ordered In0.75Al0.25As0.25Sb0.75 in R3m, neutral As-on-In antisite defect (As_In) (site 1 of 3), 32-atom cell
functional: BLYP
near-Fermi-level density of states (DOS, window half-width ≈ 0.4 eV): 0.491 states/eV per atom

SrCu2Sb2 in P4/nmm, neutral Cu-on-Sb antisite (4-fold site), 30-atom cell
functional: rSCAN
near-Fermi-level density of states (DOS, window half-width ≈ 0.4 eV): 0.259 states/eV per atom

AlTi2N MAX phase, B substituting for N (B_N), 1 in 8
functional: GGA-PBE
near-Fermi-level density of states (DOS, window half-width ≈ 0.4 eV): 0.439 states/eV per atom

CSi3 in P2_1/m
functional: r2SCAN meta-GGA
near-Fermi-level density of states (DOS, window half-width ≈ 0.4 eV): 0.156 states/eV per atom
highest zone-center phonon frequency of the computed cell: 812.1 cm^-1

A15 AlV3, Pb substituting for Al (Pb_Al), 1 in 8
functional: GGA-PBE
remark: doubtful
near-Fermi-level density of states (DOS, window half-width ≈ 0.4 eV): 1.453 states/eV per atom

IrNa2O3 in C2/m
functional: GGA-PBE
near-Fermi-level density of states (DOS, window half-width ≈ 0.4 eV): 0.471 states/eV per atom
spin polarization P close to the Fermi level: -42.52 %
largest single-site spin moment (m_max): 0.608 μ_B
expt.: ordered moment = 0.22 μB (for Ir, at a low temperature, by neutron diffraction, on a single crystal)

TiTa3C4 in Pmmm, Sc substituting for Ta (site 2 of 2), 1 in 12
functional: GGA-PBE
near-Fermi-level density of states (DOS, window half-width ≈ 0.4 eV): 0.296 states/eV per atom

ordered Zr0.25Ti0.75N in Pm-3m, neutral vacancy on the Zr sublattice (V_Zr), 32-atom cell
functional: WC
near-Fermi-level density of states (DOS, window half-width ≈ 0.4 eV): 0.394 states/eV per atom

WGeSi in Cm, neutral vacancy on the Ge sublattice (V_Ge) (next to 2 Ge, 3 Si and 5 W), 36-atom cell
functional: r2SCAN meta-GGA
near-Fermi-level density of states (DOS, window half-width ≈ 0.4 eV): 0.290 states/eV per atom

TiTaSi4 in F222, neutral Ti vacancy, 36-atom cell
functional: DFT-LDA
near-Fermi-level density of states (DOS, window half-width ≈ 0.4 eV): 0.304 states/eV per atom

cubic Laves phase Ni2Sc, Ta substituting for Sc (Ta_Sc), 1 in 8
functional: GGA-PBE
near-Fermi-level density of states (DOS, window half-width ≈ 0.4 eV): 0.867 states/eV per atom

ordered Hf0.5Ti0.5Si in Pmn2_1
functional: r2SCAN meta-GGA
near-Fermi-level density of states (DOS, window half-width ≈ 0.4 eV): 0.318 states/eV per atom